* ThSiTe in I4/mmm: r2SCAN+rVV10 atomic volume 26.6 Å^3/atom
* Cd$_3$MnTe$_4$ in Pmm2: r2SCAN G-modulus 14 GPa, modulus of elasticity 37 GPa
* PbMgGa$_2$N$_4$(100) in I-42m: r2SCAN γ$_{surf}$ 1.60 J/m²
* AlVO4-type AlPO$_4$ in P-1: the RPA on formation and cohesion (on r2SCAN's orbitals) E$_{coh}$ (RPA) 5.58 eV/atom, ΔE$_f$^RPA -2.85 eV/atom; vs lab value: AlPO4 (phase not stated): formation enthalpy -1733.8 kJ/mol (single crystal, 298 K)
* Mg$_4$TeSe$_2$S in P-4m2: derived from r2SCAN and from the RPA on the volume (on r2SCAN's orbitals) relative contraction on going to the RPA 1.1 %
* Y$_{12}$Co$_5$Bi in Immm: r2SCAN compression modulus 56 GPa
* spinel ZnIn$_2$O$_4$(100): r2SCAN γ$_{surf}$ 1.15 J/m²
* TaMo$_7$(010) in Immm: r2SCAN work function Φ 4.53 eV
* β-Ta$_2$N: r2SCAN theoretical density 15.68 g/cm3, energy relative to competing phases -107 meV per atom, E$_{coh}$ 7.89 eV/atom, total density of states (TDOS) at E$_F$ 0.29 per eV per atom; vs lab value: Ta2N (P63/mmc): cohesive energy 7.98 eV per atom (atomization enthalpy at 298 K, thermochemical cycle); Ta2N (hexagonal): density 15.78 g/cm³
* LaCrGe$_3$ in P6$_3$/mmc: r2SCAN compression modulus 78 GPa
* Be$_2$GeSiP$_4$(123) in I-4: r2SCAN (remark: may be polar) γ$_{surf}$ 1.34 J/m²
* Mn6Co5Ga in Cmmm, (132) surface: r2SCAN work function Φ 4.31 eV
* G-phase Ti$_6$Ni$_7$Al$_{16}$: r2SCAN net magnetic moment μ 0.00 Bohr magnetons per atom
* BaSn$_2$Cl$_6$ in P-31m: r2SCAN+rVV10 theoretical density 3.28 g/cm3, energy relative to competing phases 102 meV per atom, E$_{coh}$ 3.61 eV/atom
* Zn2SiTe4 in I-42m: HSE06 with spin-orbit coupling Rashba character of the spin texture around the conduction band minimum in HSE06 0.00 %, HSE06 single-axis weight of the spin polarisation at the bottom of the conduction band 50 %, overall uniaxial spin fraction at the conduction band minimum in HSE06 50 %, valley splitting at the valence band maximum (HSE06) 0.000 meV, offset of the smallest direct gap above the band gap from the HSE06 hybrid functional with spin-orbit interaction 0.57 eV
* ZrNiIr in P6$_3$/mmc: r2SCAN ΔH$_f$ -0.71 eV/atom
* Ba$_2$NiH$_5$ in I4mm: r2SCAN atomic volume 15.3 Å^3/atom
* YNi$_4$As$_2$ in P4$_2$/mnm: r2SCAN G-modulus 69 GPa, modulus of elasticity 182 GPa
* SrCaO$_2$ in P4/mmm: r2SCAN ΔH$_f$ -3.05 eV/atom
* ScAsS$_4$ in P-1: r2SCAN+rVV10 (remark: the crystal is unstable) decomposition energy for release of solid S -0.60 eV per S atom
* Y$_2$AuP in Cmcm: r2SCAN net magnetic moment μ 0.00 Bohr magnetons per atom
* SrAl$_2$As$_2$O$_7$ in R32: derived from diffusion Monte Carlo on cohesion (with LDA's fixed nodes) and from the RPA on formation and cohesion (on r2SCAN's orbitals) RPA underbinding in the cohesive energy 0.21 eV/atom
* Nb$_8$Mn in I4/mmm: r2SCAN ΔH$_f$ 0.02 eV/atom
* ScSeS in Pnma: r2SCAN+rVV10 ΔH$_f$ -1.64 eV/atom
* Ho$_6$CoBi$_2$ in P-62m: r2SCAN ΔH$_f$ -0.55 eV/atom
* Al$_3$BC(10-10) in P6$_3$/mmc: r2SCAN γ$_{surf}$ 1.78 J/m²
* Zn$_5$TeSe$_4$(11-23) in R3m: r2SCAN+rVV10 γ$_{surf}$ 0.60 J/m²
* GeMoO$_2$ in R-3m: derived from the RPA on formation and cohesion (on r2SCAN's orbitals) RPA-calculated energy of formation per atom of oxygen -2.43 eV
* Ag$_2$CdSiO$_4$ in I-4: r2SCAN theoretical density 6.56 g/cm3, energy relative to competing phases 73 meV per atom, E$_{coh}$ 4.32 eV/atom
* As$_2$TeSe$_2$ in C2/m: AFQMC on cohesion (with the RPA's size correction) E$_{coh}$ (AFQMC) 2.80 eV/atom, fraction of the cohesive energy due to electron correlation 86 %
* Heusler Ni$_2$MnIn: r2SCAN maximum on-site magnetic moment 3.85 μ_B, volume magnetization μ$_{0M}$ 1.03 T, magnitude of the spin polarization at the Fermi level 58 %, energy of the lowest non-ferromagnetic order relative to the ferromagnetic state 31 meV per magnetic atom; vs lab value: ordered moment 3.7 μB (for Mn, 15 K, XMCD), saturation moment per atom 1.1 μB (powder, ground-state spontaneous magnetisation)
* Heusler Ni$_2$TaAl(331), ISPIN = 1: r2SCAN work function Φ 4.59 eV